crystal	space group	system	theory	remark	result
Ti8C7N	Fm-3m	-	DFT (r2SCAN)	-	theoretical density 4.97 g/cc; formation energy with respect to competing phases -4 meV atom⁻¹; cohesive energy per atom 7.10 eV/atom; D(EF) 0.16 per eV per atom
Ti3ZnO (131)	Cmcm, orthorhombic	-	DFT (r2SCAN)	-	surface energy γ 2.04 J/m2
Zn7PtTa16O48	C2/m, monoclinic	no spin	r2SCANh	-	formation energy -2.75 eV/atom
Mn3Nb7O14	Cmcm, orthorhombic	-	DFT (r2SCAN)	the magnetic order is undecided	highest magnetic moment on any atom 4.19 Bohr magnetons; net magnetization 0.00 T; abs(P(EF)) 0.00 %; lowest energy among non-FM spin configurations, referenced to FM -3 meV per magnetic atom
NdPmF6	P321, trigonal	-	hybrid DFT (HSE06)	4f levels left out	calculated electronic band gap 10.01 eV
K2MgSnO4	I-4, tetragonal	-	hybrid DFT (HSE06)	-	calculated smallest direct gap 4.46 eV; theoretical density 3.46 g/cc; formation energy with respect to competing phases 32 meV atom⁻¹
NbMoO4	P21	-	DFT (r2SCAN)	-	calculated smallest direct gap 0.37 eV
SrCa2Al2N4	C2, monoclinic	-	an estimate of Ce³⁺'s light (PBEsol ΔSCF and a learned potential's force constants)	-	estimated Ce³⁺ Stokes shift 0.26 eV; estimated bandwidth of each component of the Ce³⁺ emission doublet at 300 K 214 meV